First-principles data

We ran r2SCAN+D3(BJ) on InGaP2 (P3m1) and found that its average electron effective mass is 0.19 m_0. Measurements on InGaP2 (alloy, F-43m) find an electron mass of 0.092 m_e (film, optically detected cyclotron resonance).
We ran GLLB-SC on rhombohedral ordered Ge0.75Si0.25O2 (R-3) (biaxially strained by -2.4% in the (0001) plane) and found that its calculated E_g (direct) is 3.838 eV.
When tetragonal Y2PdInPb4 (P4/mmm) is calculated with GGA-PBEsol, the crystallographic density D_x is 10.40 g/cm^3, the nearest-neighbor distance averaged over all atoms is 3.184 Å, the unit-cell parameter a is 4.701 Å, the cell length c is 8.867 Å and the ⟨d⟩ from the Pb site to its 12 NNs is 3.263 Å.
We ran r²SCAN on orthorhombic ordered Ge0.125Si0.875 (Amm2) and found that its cell volume per atom is 20.4 Å³/atom.